DFT results

We ran HSE06 hybrid DFT on B2AsN (P-4m2, #115) (at p = 4 GPa) and found that its calculated minimum direct energy gap is 0.895 eV.
When Cd3SnS2Te2 (P3m1, #156) (at p = 6 GPa) is calculated with r2SCAN0, the calculated minimum direct energy gap is 1.942 eV.
We ran r2SCAN meta-GGA on Rb3AuI2 (Immm, #71) and found that its calculated minimum direct energy gap is 3.782 eV.
When SrPd2As2 (I4/mmm, #139) is calculated with HSE06 hybrid DFT, the ΔHf is -0.9 eV atom⁻¹.
When Mg2CdZn2Te5 (R3m) is calculated with DFT-LDA, the ΔHf is -0.5 eV atom⁻¹.
We ran HSE06 hybrid DFT on LiRuBr4 (I-4, #82) (remark: doubtful: a missing or small moment may come from starting with too little spin, or none) and found that its largest single-site spin moment (m_max) is 0.767 μ_B.
When InAl3P2As2 (R3m, #160) (biaxial ε∥ = +1%, (0001) plane) is calculated with r2SCAN+D3(BJ)-ATM, the calculated minimum direct energy gap is 2.091 eV.
We ran r2SCAN+rVV10 on Cu2Sb-type MnAlGe (at p = 20 GPa) and found that its average volume per atom is 13 Å³ per atom. Measurements on MnAlGe (P4/nmm) at ambient pressure find a volume of 15.15 Å³/atom (diffraction).
When Rh5Au (P4/mmm, #123) is calculated with r2SCAN+rVV10, the density of states N(E) averaged over approximately EF ± 0.2 eV is 1.346 states/eV per atom.
When WPdPt (Cmcm, #63) (biaxial ε∥ = +2.4%, (100) plane) is calculated with r2SCAN meta-GGA, the a is 2.704 Å, the unit cell dimension b is 14.96 Å, the unit-cell parameter c is 4.596 Å, the crystal density is 17.34 g/cc, the mean nearest-neighbor separation is 2.704 Å and the smallest first-neighbour distance of tungsten is 2.704 Å.
We ran HSE06 hybrid DFT on Mn3ZnS2Te2 (R3m, #160) (remark: not the ground state) and found that its magnetic moment per atom is 1.9 Bohr magnetons per atom.
We ran HSE06 hybrid DFT on Al2NP (Pmc2_1, #26) (remark: doubtful: it includes the strain energy of another functional's geometry) and found that its ΔHf is -0.9 eV atom⁻¹.
When Ra2LaFeO6 (Fm-3m, #225) is calculated with r2SCAN+rVV10 (remark: not the ground state), the calculated band gap is 1.1 eV.
When GeSnS3Te (P3m1, #156) is calculated with DFT-LDA, the average volume per atom is 22 Å³ per atom.
When cubic SrSi2 is calculated with r2SCAN meta-GGA, the VRH shear modulus G is 35.30 GPa, the Hill-averaged Young's modulus is 89.38 GPa, the stiffness matrix element C11 is 91.08 GPa, the stiffness matrix element C12 is 49.93 GPa, the stiffness matrix element C44 is 50.68 GPa and the highest Γ-point phonon frequency of the simulation cell is 410.3 cm-1.
When Mg2NiZn3 (R-3m, #166) is calculated with TM, the ΔHf is -0.2 eV atom⁻¹.